Lattice constant c: theory against experiment

phenakite-type Li2BeF4: calculated: PBEsol 8.906 Å; r²SCAN 8.863 Å; r2SCANh 8.839 Å; LDA 8.703 Å; PBE0 8.901 Å; vdW-DF2 9.007 Å; PBE+D3 8.925 Å; BLYP 9.026 Å | expt.: 8.85 Å (willemite type)
Gd5Si3 (P63/mcm): calculated: PBE 6.395 Å; revPBE 6.445 Å; PBEsol 6.266 Å; B3LYP 6.488 Å; revPBE+D3 6.193 Å; HSE06 6.378 Å; LAK 6.459 Å; r²SCAN 6.364 Å | expt.: 6.39 Å (Mn5Si3 type); 6.402 Å (Mn5Si3 type)
Tm2Co7B3 (P6/mmm): calculated: PBE 12.75 Å | expt.: 12.85 Å (298 K); 12.862 Å (298 K)
tetradymite (Bi2STe2): calculated: r2SCAN+D3(BJ) 30.44 Å; HSE06+D3 30.3 Å; r2SCAN+rVV10 30.43 Å; rVV10 30.3 Å | expt.: 29.589 Å (tetradymite)
Cs2HgO2 (I4/mmm): calculated: PBEsol 14.42 Å; r²SCAN 14.6 Å; PBE 14.62 Å | expt.: 14.51 Å (diffraction)
LN-type ZnSnO3: calculated: r²SCAN 14.02 Å; PBEsol 14.02 Å; PBE 14.2 Å; HSE06 14.04 Å | expt.: 14.003 Å (powder)
Be12V (I4/mmm): calculated: PBEsol 4.147 Å; PBE 4.159 Å; r²SCAN 4.138 Å | expt.: 4.212 Å; 4.186 Å (X-ray diffraction)
ThHg3 (P63/mmc): calculated: r²SCAN 4.971 Å | expt.: 4.902 Å (Ni3Sn type)
BaNi2As2O8 (R-3): calculated: PBE+U 24.01 Å; PBEsol 23.53 Å; r²SCAN 23.72 Å; HSE06 24.17 Å | expt.: 23.43 Å (rhombohedral honeycomb layered, hexagonal setting); 23.61 Å (diffraction)
Ti2Ag (I4/mmm): calculated: optB88-vdW 12.02 Å; HSE06 11.71 Å; PBE0 11.82 Å; LDA 11.81 Å; r²SCAN 11.89 Å; PBE 12.06 Å; r2SCAN0 11.77 Å; PBEsol 11.88 Å | expt.: 11.82 Å (MoSi2 type (C11b))
Tm2In (P63/mmc): calculated: PBEsol 6.746 Å | expt.: 6.621 Å (powder)
NdPt5 (P6/mmm): calculated: PBEsol 4.372 Å; PBE 4.432 Å | expt.: 4.39 Å (quoted from Pearson's handbooks); 4.392 Å (diffraction)
Rh5B4 (P63/mmc): calculated: r²SCAN 20.32 Å; PBEsol 20.09 Å | expt.: 20.394 Å (diffraction)
KAg2PS4 (I-42m): calculated: PBE0 8.452 Å; r2SCAN+rVV10 8.053 Å; LDA 8.125 Å; PBE+D3 8.07 Å; PBEsol 8.278 Å; vdW-DF3-opt2 8.096 Å; rVV10 8.213 Å; r²SCAN 8.245 Å | expt.: 8.169 Å (diffraction)
NiTi (P-3): calculated: r²SCAN 5.329 Å | expt.: 5.27 Å (diffraction)
SrTiN2 (P4/nmm): calculated: PBEsol 7.646 Å; PBE 7.758 Å; HSE06 7.699 Å; r²SCAN 7.719 Å | expt.: 7.701 Å (powder, diffraction); 7.699 Å (powder X-ray diffraction)